Pb<sub>2</sub>Cu<sub>2</sub>Cr<sub>2</sub>TeS<sub>5</sub> (Pm, No. 6); WC; computed E<sub>gap</sub> 0.00 eV
SiC (I-4); HSE06; computed E<sub>gap</sub> 1.73 eV [experiment: SiC (4H, P63mc): band gap = 3.28 eV (p-type)]
Ge<sub>2</sub>H<sub>12</sub>B<sub>2</sub>N<sub>2</sub> (P2<sub>1</sub>/c, No. 14), 4 GPa; rVV10; computed E<sub>gap</sub> 3.20 eV
IrCo<sub>4</sub>Ni (P3m1, No. 156); r²SCAN; computed E<sub>gap</sub> 0.00 eV
La<sub>3</sub>Cu<sub>2</sub>Ge<sub>4</sub> (C2/m, No. 12), +2.4% axial strain in the [100] direction; WC; computed E<sub>gap</sub> 0.00 eV
wurtzite InP (P63mc); HSE06; computed E<sub>gap</sub> 1.47 eV [experiment: InP (P63mc): band gap = 1.42 eV (nanostructure, 300 K, photoluminescence)]
InGaSTe (Ima2, No. 46); LDA; computed E<sub>gap</sub> 0.39 eV
Cd3Sn4GeO8 (Pm), at 3 GPa; HSE06; computed E<sub>gap</sub> 0.51 eV